Computed values

Compound & Space group & System & Method & Volume [Å^3/atom] & observed \\
\hline
L12 Cu₃Al & Pm3̄m, no. 221 & - & LDA+SOC & 12 & - \\
LaSe2 & C2/m & - & DFT-r2SCAN & 30 & - \\
TaNbW3 & I4mm & - & r²SCAN+rVV10 & 16 & - \\
α2-Ti₃Ga & - & - & PET-OMat-S (machine-learned potential) & 16 & volume = 16.54 Å³/atom (diffraction) \\
Ta₂NbWSe₆ & R3, no. 146 & - & DFT-HSE06 & 20 & - \\
Hg₄ZnSe₂Te₃ & R3m, no. 160 & biaxial ε∥ = -3%, (112̄0) plane & PET-OMat-S+D3(BJ) (machine-learned potential) & 31 & - \\
ZnInAlO₄ & Imma, no. 74 & - & PET-MAD-S 1.6 (machine-learned potential) & 11 & - \\
PdAlSb & F4̄3m, no. 216 & - & optPBE-vdW & 21 & - \\
PbHfO3 & R3m & - & optB88-vdW & 15 & PbHfO3 (Pbam): volume = 13.97 Å³/atom (diffraction) \\
MgSn₂ & P6̄2m, no. 189 & - & DFT-PBEsol & 25 & - \\
MgBi₄O₈ & P1̄, no. 2 & biaxial ε∥ = +2%, (001) plane & DFT (LDA) & 15 & - \\
Ag₂SbAlSe₄ & I4̄, no. 82 & - & DFT-r2SCAN & 28 & - \\